Simulation summary

Q: What does HSE06 give for LuOF (P4/nmm)?
A: The theoretical energy gap is 6.2 eV.

Task: estimate the PBE result for NaMn2O4 (C2/m).
Answer: net magnetic moment μ 0.7 μB/atom

Q: What does r2SCAN give for PtGa2WO6 (Cmmm)?
A: The largest site-resolved magnetic moment is 0.63 μ_B, the spontaneous magnetization is 0.00 T and the FM stabilisation energy against the most favourable competing order is -47 meV per magnetic atom.

Task: estimate the RPBE against the same mixture result for Li5MnN4 (Pmmn) (compare: mixture).
Answer: RPBE energy relative to the mixture of competing phases -31 meV per atom

Q: What does r2SCAN+U give for Cs3VO4 (Fmm2) (spin polarization neglected)?
A: The density ρ is 4.56 g cm⁻³.

Q: What does PBE give for EuTe2 (Pnma)?
A: The theoretical energy gap is 0.1 eV.

Q: What does r2SCAN give for YCoTe (F-43m)?
A: The formation enthalpy is -0.7 eV atom⁻¹.

Q: What does PBEsol+DMFT at 600 K with a fixed double counting, paramagnetic give for MoMn2FeAs2 (P-4m2) (double counting: fixed, kelvin: 600)?
A: The DMFT spectral gap in the paramagnetic state is 0.0 eV, the largest long-lived local moment along one axis in paramagnetic DMFT is 3.5 μ_B and the maximum root-mean-square z component of the instantaneous local moment in DMFT is 3.63 μ_B.

Task: estimate the r2SCAN result for ScV2B6 (R-3m).
Answer: cell volume per atom 8 Å³ per atom

Q: What does r2SCAN give for LiAlSe2 (Pna21)?
A: The theoretical minimum vertical gap between the valence and conduction bands is 3.81 eV.
As measured, it has a band gap of 3.6 eV (powder, optical band gap).

Q: What does PBE+U give for LiCr2O4 (P2_1/c)?
A: The cell volume per atom is 10 Å³ per atom.

Q: What does r2SCAN, harmonic give for double perovskite Ba2ScNbO6?
A: The r2SCAN-calculated lowest optical vibrational frequency at Γ (minus sign for imaginary modes) is 109 1/cm, the highest Γ-point phonon frequency without LO-TO splitting (r2SCAN) is 794 1/cm, the r2SCAN frequency of the softest cell-doubling mode (imaginary shown as negative) is 89 1/cm, the largest-magnitude imaginary frequency in the r2SCAN phonon spectrum (shown as negative, 0 if none) is 0 1/cm, the ω_max (r2SCAN) is 794 1/cm and the phonon DOS centroid (r2SCAN) is 300 1/cm.

Task: estimate the r2SCAN result for Fe3V3Mo2O18 (P2_1/m).
Answer: density ρ 2.69 g cm⁻³, decomposition energy (negative if stable) 24 meV per atom and cohesive energy per atom 5.59 eV atom⁻¹

Task: estimate the r2SCAN+U result for Fe2VO5 (C2/c).
Answer: largest site-resolved magnetic moment 3.96 μ_B, spontaneous magnetization 0.00 T and FM stabilisation energy against the most favourable competing order -71.3 meV per magnetic atom

Q: What does r2SCAN+U give for Ca2Mo3O8 (P63mc)?
A: The net magnetic moment μ is 0.0 μB/atom.

Q: What does r2SCAN+rVV10 give for NaMg2InSe4 (R-3m)?
A: The cell volume per atom is 25 Å³ per atom.

Task: estimate the r2SCAN+rVV10 result for RbCuMoS4 (I-4).
Answer: shear modulus 14 GPa and Young's modulus E 35 GPa

Task: estimate the r2SCAN result for Co2NbGa (Fm-3m).
Answer: theoretical energy gap 0.0 eV

Task: estimate the r2SCAN+rVV10 result for skutterudite CoAs3.
Answer: net magnetic moment μ 0.0 μB/atom

Task: estimate the HSE06 result for CeOBr (P6_3/mmc).
Answer: theoretical energy gap 3.0 eV

Task: estimate the PBE result for LuNiB2 (Pnma).
Answer: cell volume per atom 11 Å³ per atom

Task: estimate the PBE result for HfTaB4 (P6/mmm).
Answer: density ρ 11.66 g cm⁻³, decomposition energy (negative if stable) -11 meV per atom, cohesive energy per atom 7.43 eV atom⁻¹ and Fermi-level density of states 0.22 per eV per atom

Q: What does r2SCAN give for WCr6Pt (Pm-3)?
A: The density ρ is 10.35 g cm⁻³, the decomposition energy (negative if stable) is 309 meV per atom, the cohesive energy per atom is 4.13 eV atom⁻¹ and the Fermi-level density of states is 0.47 per eV per atom.

Task: estimate the r2SCANh result for LaCoO3 (Imma).
Answer: band gap calculated with the r2SCANh hybrid functional 1.87 eV
Experimentally, LaCoO3 (rhombohedral distorted perovskite, R-3c) has a band gap of 0.6 eV.